DFT (PBEsol) predicts that Sc2RhPd (space group P4/mmm) has a θ<sub>D</sub>^el of 322.1 K. r2SCAN meta-GGA predicts that Co<sub>3</sub>PtPd (space group R3m) has a magnetic moment per atom of 1.27 μB per atom. DFT-LDA gives a (010)-oriented surface of LiAuS<sub>2</sub> (space group C2/m) (12.4 Å slab) an electron affinity χ of 4.64 eV. TASK predicts that UMnO<sub>4</sub> (space group Imma) has a largest local magnetic moment (spin contribution) of 4.402 μB and a median optical transition energy of 1.775 eV. PET-OMAD-S (machine-learned potential) gives ZnSnAsSb (space group Cc) (remark: without LO-TO splitting) a highest phonon wavenumber at q = 0 (without LO–TO splitting) of 235 cm⁻¹. r2SCAN meta-GGA predicts that a (100)-oriented surface of CaNiO<sub>3</sub> (space group I4/mcm) (10.1 Å slab) has an average nearest-neighbor distance ⟨d<sub>NN</sub>⟩ of 1.937 Å, a slab thickness between the outermost nuclei of 9.481 Å and a minimum distance between any two atoms of 1.745 Å. DFT (PBEsol) predicts that Hf<sub>4</sub>MoPd<sub>3</sub> (space group P4/mmm) has a mean density of states in a window of roughly ±0.2 eV centred on E<sub>F</sub> of 0.837 states/eV per atom, a Voigt–Reuss–Hill shear modulus of 43.83 GPa, a Young's modulus (Voigt–Reuss–Hill average) of 120.8 GPa, an elastic modulus C<sub>11</sub> of 210.7 GPa, an elastic modulus C<sub>12</sub> of 147.1 GPa and an elastic modulus C<sub>13</sub> of 140.3 GPa. PBEsol+SOC gives CaMnF6 (space group Fm-3m) a largest local magnetic moment (spin contribution) of 2.670 μB and a maximum absolute local orbital moment of 0.025 μB. r2SCAN meta-GGA gives a neutral Zn-on-Ti antisite defect (Zn<sub>Ti</sub>) (site 1 of 2) in Ti<sub>2</sub>Ir<sub>2</sub>Co<sub>2</sub>ZnAl (space group P-4m2) (32-atom supercell, referenced to the pure elements) a defect formation enthalpy ΔH<sub>f</sub> of 1.96 eV. DFT-LDA gives a (100)-oriented surface of MoPtNi<sub>2</sub> (space group I4/mmm) (5.6 Å slab) (remark: doubtful: it includes the strain energy of another functional's geometry) a surface energy σ of 3.18 J/m2. DFT-LDA predicts that Co<sub>2</sub>CrS<sub>4</sub> (space group P-42m) has a mean density of states in a window of roughly ±0.4 eV centred on E<sub>F</sub> of 0.782 states/eV per atom and a largest local magnetic moment (spin contribution) of 0.000 μB. vdW-DF-C09 gives a sheet of Nb<sub>2</sub>CSe<sub>2</sub> (space group P-3m1) (2L) a cleavage energy E<sub>cl</sub> of 0.43 J/m2. DFT (PBEsol) predicts that Rh<sub>6</sub>NiAl<sub>5</sub> (space group Cmmm) has a speed of sound (longitudinal, polycrystalline) of 6.393 km/s, a S-wave velocity of the polycrystalline material of 3.449 km/s and a θ<sub>D</sub>^el of 488.0 K. DFT (PBEsol) gives a neutral vacancy on the Pb sublattice (V<sub>Pb</sub>) in Cs<sub>2</sub>PbCl<sub>2</sub>At<sub>2</sub> (space group I4/mmm) (supercell of 35 atoms) a calculated largest spacing between adjacent energy levels near the Fermi level of 2.765 eV and a calculated HOMO-LUMO gap of 0.000 eV. DFT-LDA predicts that a (10-11)-oriented surface of YBiO<sub>3</sub> (space group R-3) (9.8 Å slab) (remark: doubtful: it includes the strain energy of another functional's geometry) has a surface energy σ of 0.92 J/m2. r2SCAN meta-GGA gives a neutral Mg vacancy (site 2 of 4) in Mg7ZnO8 (space group Pmmm) (32-atom cell) a total spin magnetic moment of the cell of 2 μB and a largest local magnetic moment (spin contribution) of 0.235 μB. HSE06 hybrid DFT gives a (100)-oriented surface of ordered In<sub>0.8</sub>Al<sub>0.2</sub>P (space group I-4m2) (8.2 Å slab) an ionization potential (IP) of 5.72 eV. HLE16 predicts that a (11-20)-oriented surface of InAl<sub>4</sub>P<sub>4</sub>As (space group R3m) (7.9 Å slab) has a calculated energy band gap of 2.24 eV. SOGGA gives a Ge atom occupying a Sb lattice site (Ge<sub>Sb</sub>) in La<sub>2</sub>CuSbS<sub>5</sub> (space group Ima2) (1/4 substitution) a calculated largest spacing between adjacent energy levels near the Fermi level of 1.494 eV and a calculated HOMO-LUMO gap of 0.000 eV. Measurements on undoped La2CuSbS5 (Ima2) find a band gap of 2.06 eV. PBEsol+DMFT gives the (001) surface of CoSe2 (space group Fd-3m) (7.2 Å film) a maximum dynamically screened moment of a d shell in the paramagnetic state of 0.251 μB, an instantaneous d-shell moment (maximum over sites) of 1.449 μB and a m*/m<sub>band</sub> of 1.268. DFT (PBEsol) predicts that the (100) surface of RbCaCl3 (space group P4/mbm) (11.1 Å film) has a surface energy σ of 0.26 J/m2. r2SCAN meta-GGA gives Y<sub>3</sub>MnAlPS<sub>6</sub> (space group P1) (small pair separation) (remark: not the ground state) a calculated HOMO-LUMO gap of 0.198 eV. DFT (PBEsol) gives HfZr2TiO8 (space group Imm2) a V/N of 12.0 Å³ per atom. HSE06+D3 gives BiSbTe<sub>3</sub> (space group Pmn2<sub>1</sub>) a V/N of 33.9 Å³ per atom. DFT (PBEsol) gives a (100)-oriented surface of YNiGe<sub>3</sub> (space group Cmmm) (6.1 Å slab) a mean density of states in a window of roughly ±0.2 eV centred on E<sub>F</sub> of 0.604 states/eV per atom. r2SCAN+D3(BJ)-ATM predicts that a P atom occupying a C lattice site (P<sub>C</sub>) (next to 1 Si, 2 Ti and 1 W) in WTi<sub>2</sub>SiC<sub>4</sub> (space group Pm) (1/16 substitution) has a substitution energy of 0.14 eV. r2SCAN+SOC predicts that the (10-10) surface of Zr3Pt2AuAl3 (space group P-62m) (17.7 Å film) has a work function of 3.64 eV. DFT (PBEsol) predicts that a Sn atom occupying an Al lattice site (Sn<sub>Al</sub>) in 211 MAX phase Ti<sub>2</sub>AlC (12.5% Sn doping) has a mean density of states in a window of roughly ±0.4 eV centred on E<sub>F</sub> of 0.376 states/eV per atom. MS0 gives KNaTlPO<sub>4</sub> (space group I-4) (remark: doubtful) a directionally averaged hole effective mass (harmonic mean) of 1.426 m_e. optB88-vdW gives a (100)-oriented surface of ordered Hg<sub>0.6</sub>Zn<sub>0.4</sub>Te (space group C2) (20.0 Å slab) an electron affinity χ of 4.74 eV. r2SCAN meta-GGA gives Sr<sub>2</sub>GeO<sub>4</sub> (space group Fddd) an electron band mass of 0.40 m_e. r2SCAN meta-GGA gives V substituting for Mn in L12 MnNi3 (space group Pm-3m) (1 in 8) (remark: doubtful) a mean density of states in a window of roughly ±0.4 eV centred on E<sub>F</sub> of 0.612 states/eV per atom, a DOS spin polarization near E<sub>F</sub> of -22.76 %, a total spin magnetic moment of the cell of 38.78 μB and a largest local magnetic moment (spin contribution) of 3.674 μB.